{"compound": "Y3AsTe2", "space_group": "No. 164", "system": "+0.75% biaxial strain in the (0001) plane", "method": "r²SCAN", "lattice constant a [Å]": 4.279, "lattice constant c [Å]": 10.58, "density [g/cm³]": 5.910, "mean distance to the nearest neighbour [Å]": 2.981, "shortest distance from As to its first shell of neighbours [Å]": 2.885, "longest distance from As to its first shell of neighbours [Å]": 2.885}
{"compound": "HfTiGeSi3", "space_group": "C2", "method": "r²SCAN", "lattice constant a [Å]": 4.963, "lattice constant b [Å]": 8.533, "lattice constant c [Å]": 5.035, "density [g/cm³]": 6.856, "mean distance to the nearest neighbour [Å]": 2.601, "mean distance from Hf to its 10 nearest neighbours [Å]": 2.769}
{"compound": "beryllium mercury zinc sulfide Be3Hg2ZnS6", "space_group": "No. 156", "method": "r²SCAN", "lattice constant a [Å]": 3.692, "lattice constant c [Å]": 19.02, "density [g/cm³]": 5.073, "mean distance to the nearest neighbour [Å]": 2.215}
{"compound": "LaHfN2I", "space_group": "No. 11", "system": "at 2 GPa", "method": "HSE06", "lattice constant a [Å]": 7.560, "lattice constant b [Å]": 4.251, "lattice constant c [Å]": 7.733, "density [g/cm³]": 6.916, "mean distance to the nearest neighbour [Å]": 2.287, "mean distance from the Hf site to its 4 nearest neighbours [Å]": 2.095}
{"compound": "Ag3SO4F", "space_group": "No. 215", "system": "at 8 GPa", "method": "HSE06", "lattice constant a [Å]": 4.889, "density [g/cm³]": 6.234, "mean distance to the nearest neighbour [Å]": 1.892, "shortest distance from O to its first shell of neighbours [Å]": 1.469, "longest distance from O to its first shell of neighbours [Å]": 1.469, "change in volume [%]": -9.617}
{"compound": "monoclinic Cu2GeS3", "space_group": "Cc", "experiment": "a = 5.3 Å (on the paper's own axes), density = 4.36 g/cm³", "method": "r²SCAN", "lattice constant a [Å]": 6.423, "lattice constant b [Å]": 11.21, "lattice constant c [Å]": 6.444, "density [g/cm³]": 4.481, "mean distance to the nearest neighbour [Å]": 2.247, "β of the conventional cell [°]": 109.0}
{"compound": "Sn2GeSi", "space_group": "No. 25", "system": "+1.5% biaxial strain in the (001) plane", "method": "r²SCAN", "lattice constant a [Å]": 4.306, "lattice constant b [Å]": 4.363, "lattice constant c [Å]": 6.041, "density [g/cm³]": 4.948, "mean distance to the nearest neighbour [Å]": 2.577, "shortest distance from Sn to its first shell of neighbours [Å]": 2.624}
{"compound": "Cd2GeSe4", "space_group": "I-42m", "system": "+0.8% biaxial strain in the (001) plane", "method": "r²SCAN", "lattice constant a [Å]": 6.215, "lattice constant c [Å]": 10.46, "density [g/cm³]": 5.042, "mean distance to the nearest neighbour [Å]": 2.452, "shortest distance from Se to its first shell of neighbours [Å]": 2.367, "longest distance from Se to its first shell of neighbours [Å]": 2.662}
{"compound": "YAlO3 (yttrium monoaluminate)", "space_group": "No. 62", "experiment": "a = 5.32 Å (powder XRD, on the paper's own axes), density = 5.35 g/cm³ (orthorhombic perovskite)", "method": "r²SCAN", "lattice constant a [Å]": 5.326, "lattice constant b [Å]": 7.378, "lattice constant c [Å]": 5.180, "density [g/cm³]": 5.348, "mean distance to the nearest neighbour [Å]": 1.972, "shortest distance from Y to its first shell of neighbours [Å]": 2.253}
{"compound": "Bi2Te3-type indium sesquitelluride", "system": "-2.4% uniaxial strain along [0001]", "experiment": "In2Te3 (tetradymite type, R-3m): a = 4.27, c = 29.65 Å (high-pressure phase); unstrained In2Te3 (sphalerite, F-43m): density = 5.8 g/cm³ (high-temperature form)", "method": "r²SCAN+D3(BJ)", "lattice constant a [Å]": 4.287, "lattice constant c [Å]": 28.70, "density [g/cm³]": 6.679, "mean distance to the nearest neighbour [Å]": 2.932, "shortest distance from In to its first shell of neighbours [Å]": 2.881, "longest distance from In to its first shell of neighbours [Å]": 3.138}
{"compound": "Zr6WPt", "space_group": "I4/mmm", "system": "at 1.5 GPa", "method": "r²SCAN", "lattice constant a [Å]": 4.697, "lattice constant c [Å]": 14.86, "density [g/cm³]": 9.388, "mean distance to the nearest neighbour [Å]": 2.917, "shortest distance from Pt to its first shell of neighbours [Å]": 2.869, "longest distance from Pt to its first shell of neighbours [Å]": 2.869}
{"compound": "Cu-Sn-Bi compound CuSnBi", "space_group": "No. 186", "system": "at 4 GPa", "method": "r²SCAN", "lattice constant a [Å]": 4.238, "density [g/cm³]": 9.352, "mean distance to the nearest neighbour [Å]": 2.671, "shortest distance from Cu to its first shell of neighbours [Å]": 2.618, "change in volume [%]": -6.580}
{"compound": "magnesium cadmium mercury telluride MgCd2Hg2Te5", "space_group": "No. 160", "system": "+2% biaxial strain in the (0001) plane", "method": "r²SCAN", "lattice constant a [Å]": 4.728, "lattice constant c [Å]": 55.63, "density [g/cm³]": 5.959, "mean distance to the nearest neighbour [Å]": 2.842, "shortest distance from Te to its first shell of neighbours [Å]": 2.807, "longest distance from Te to its first shell of neighbours [Å]": 2.874}
{"compound": "BeO (beryllium monoxide)", "space_group": "No. 87", "system": "+1.5% biaxial strain in the (001) plane", "experiment": "unstrained BeO (wurtzite, P63mc): density = 3.01 g/cm³ (X-ray density)", "method": "r²SCAN", "lattice constant a [Å]": 6.896, "lattice constant c [Å]": 2.748, "density [g/cm³]": 2.543, "mean distance to the nearest neighbour [Å]": 1.598, "shortest distance from O to its first shell of neighbours [Å]": 1.598, "longest distance from O to its first shell of neighbours [Å]": 1.700}
{"compound": "Sc-Ru-Ni compound Sc3Ru2Ni", "space_group": "No. 123", "method": "r²SCAN", "lattice constant a [Å]": 3.201, "lattice constant c [Å]": 9.406, "density [g/cm³]": 6.816, "mean distance to the nearest neighbour [Å]": 2.734}
{"compound": "InGa3P2As2", "space_group": "No. 156", "system": "at 2 GPa", "method": "HSE06", "lattice constant a [Å]": 3.971, "lattice constant c [Å]": 13.12, "density [g/cm³]": 4.968, "mean distance to the nearest neighbour [Å]": 2.403, "shortest distance from In to its first shell of neighbours [Å]": 2.482, "longest distance from In to its first shell of neighbours [Å]": 2.612}
{"compound": "CaGa2B2O7", "space_group": "No. 155", "system": "at 2 GPa", "method": "r²SCAN", "lattice constant a [Å]": 4.823, "lattice constant c [Å]": 24.10, "density [g/cm³]": 3.213, "mean distance to the nearest neighbour [Å]": 1.542, "mean distance from the Ga site to its 4 nearest neighbours [Å]": 1.825}
{"compound": "Sc2AsTe", "space_group": "P63/mmc", "system": "-3% biaxial strain in the (0001) plane", "method": "r²SCAN", "lattice constant a [Å]": 3.857, "lattice constant c [Å]": 13.66, "density [g/cm³]": 5.519, "mean distance to the nearest neighbour [Å]": 2.741, "shortest distance from Te to its first shell of neighbours [Å]": 2.955, "longest distance from Te to its first shell of neighbours [Å]": 2.955}
{"compound": "InAlPAs", "space_group": "No. 156", "method": "r²SCAN", "lattice constant a [Å]": 4.084, "lattice constant c [Å]": 6.713, "density [g/cm³]": 4.241, "mean distance to the nearest neighbour [Å]": 2.437}
{"compound": "orthorhombic nickel monogermanide", "space_group": "No. 62", "system": "+1% uniaxial strain along [001]", "experiment": "NiGe (Pnma): a = 5.381, b = 3.428, c = 5.811 Å (diffraction, on the paper's own axes)", "method": "r²SCAN", "lattice constant a [Å]": 5.279, "lattice constant b [Å]": 3.448, "lattice constant c [Å]": 5.864, "density [g/cm³]": 8.172, "mean distance to the nearest neighbour [Å]": 2.327, "shortest distance from Ni to its first shell of neighbours [Å]": 2.327}
{"compound": "Ru-Pt compound Ru7Pt", "space_group": "No. 187", "method": "r²SCAN", "lattice constant a [Å]": 2.712, "lattice constant c [Å]": 17.24, "density [g/cm³]": 13.65, "mean distance to the nearest neighbour [Å]": 2.629}
{"compound": "Al2PSb", "space_group": "R3m", "system": "at 1 GPa", "method": "r²SCAN", "lattice constant a [Å]": 4.093, "lattice constant c [Å]": 20.19, "density [g/cm³]": 3.516, "mean distance to the nearest neighbour [Å]": 2.441, "shortest distance from Sb to its first shell of neighbours [Å]": 2.582, "longest distance from Sb to its first shell of neighbours [Å]": 2.649}
{"compound": "Ag3Sb", "space_group": "Pmmn", "experiment": "a = 4.85, b = 5.99, c = 5.24 Å (diffraction, on the paper's own axes); Ag3Sb (dyscrasite): density = 9.7 g/cm³", "method": "r²SCAN", "lattice constant a [Å]": 4.885, "lattice constant b [Å]": 5.989, "lattice constant c [Å]": 5.324, "density [g/cm³]": 9.498, "mean distance to the nearest neighbour [Å]": 2.954, "mean distance from Sb to its 12 nearest neighbours [Å]": 3.031}
{"compound": "sodium bismuth hafnium oxide NaBiHf2O6", "space_group": "No. 146", "method": "r²SCAN", "lattice constant a [Å]": 5.699, "lattice constant c [Å]": 14.30, "density [g/cm³]": 8.486, "mean distance to the nearest neighbour [Å]": 2.110, "shortest distance from Na to its first shell of neighbours [Å]": 2.467, "longest distance from Na to its first shell of neighbours [Å]": 2.587}
{"compound": "Nb-Pt compound Nb2Pt", "space_group": "No. 140", "system": "-0.8% biaxial strain in the (001) plane", "method": "r²SCAN", "lattice constant a [Å]": 6.340, "lattice constant c [Å]": 5.231, "density [g/cm³]": 12.03, "mean distance to the nearest neighbour [Å]": 2.692, "shortest distance from Nb to its first shell of neighbours [Å]": 2.731, "longest distance from Nb to its first shell of neighbours [Å]": 2.739}
{"compound": "Mo2SSe2Te", "space_group": "Pm", "system": "+2% biaxial strain in the (001) plane", "method": "HSE06+D3", "lattice constant a [Å]": 5.788, "lattice constant b [Å]": 3.350, "lattice constant c [Å]": 6.816, "density [g/cm³]": 6.626, "mean distance to the nearest neighbour [Å]": 2.492, "shortest distance from Se to its first shell of neighbours [Å]": 2.518}
{"compound": "Ca-Cu-Sn compound CaCu2Sn2", "space_group": "No. 12", "system": "-1% uniaxial strain along [001]", "experiment": "CaCu2Sn2 (C2/m): a = 10.943, b = 4.222, c = 4.834 Å (diffraction, on the paper's own axes)", "method": "r²SCAN", "lattice constant a [Å]": 10.96, "lattice constant b [Å]": 4.233, "lattice constant c [Å]": 4.756, "density [g/cm³]": 6.382, "mean distance to the nearest neighbour [Å]": 2.663, "shortest distance from Ca to its first shell of neighbours [Å]": 3.102}
{"compound": "RbKO2", "space_group": "C2/c", "system": "+1.5% uniaxial strain along [001]", "method": "HSE06", "lattice constant a [Å]": 6.909, "lattice constant b [Å]": 7.152, "lattice constant c [Å]": 6.789, "density [g/cm³]": 3.107, "mean distance to the nearest neighbour [Å]": 2.108, "shortest distance from K to its first shell of neighbours [Å]": 2.693}
{"compound": "pilsenite (Bi4Te3)", "experiment": "a = 4.451, c = 41.888 Å (rhombohedral natural superlattice of Bi2Te3 quintuple layers and Bi bilayers, hexagonal setting, quoted crystal structure determination), density = 8.45 g/cm³ (pilsenite)", "method": "PBEsol", "lattice constant a [Å]": 4.439, "lattice constant c [Å]": 41.50, "density [g/cm³]": 8.573, "mean distance to the nearest neighbour [Å]": 3.093}
{"compound": "SrI2 (strontium diiodide)", "space_group": "No. 189", "experiment": "SrI2 (Pbca): density = 4.55 g/cm³", "method": "r²SCAN", "lattice constant a [Å]": 8.908, "lattice constant c [Å]": 5.055, "density [g/cm³]": 4.896, "mean distance to the nearest neighbour [Å]": 3.450, "mean distance from Sr to its 9 nearest neighbours [Å]": 3.552}
{"compound": "rhombohedral KNbO3", "space_group": "R3m", "system": "+1% biaxial strain in the (0001) plane", "experiment": "unstrained KNbO3 (Amm2): density = 4.64 g/cm³ (298 K)", "method": "r²SCAN", "lattice constant a [Å]": 5.737, "lattice constant c [Å]": 6.950, "density [g/cm³]": 4.526, "mean distance to the nearest neighbour [Å]": 2.064, "shortest distance from O to its first shell of neighbours [Å]": 1.890, "longest distance from O to its first shell of neighbours [Å]": 2.166}
{"compound": "Ca4BiTeSBr", "space_group": "No. 119", "method": "r²SCAN", "lattice constant a [Å]": 6.197, "lattice constant c [Å]": 12.42, "density [g/cm³]": 4.238, "mean distance to the nearest neighbour [Å]": 2.993}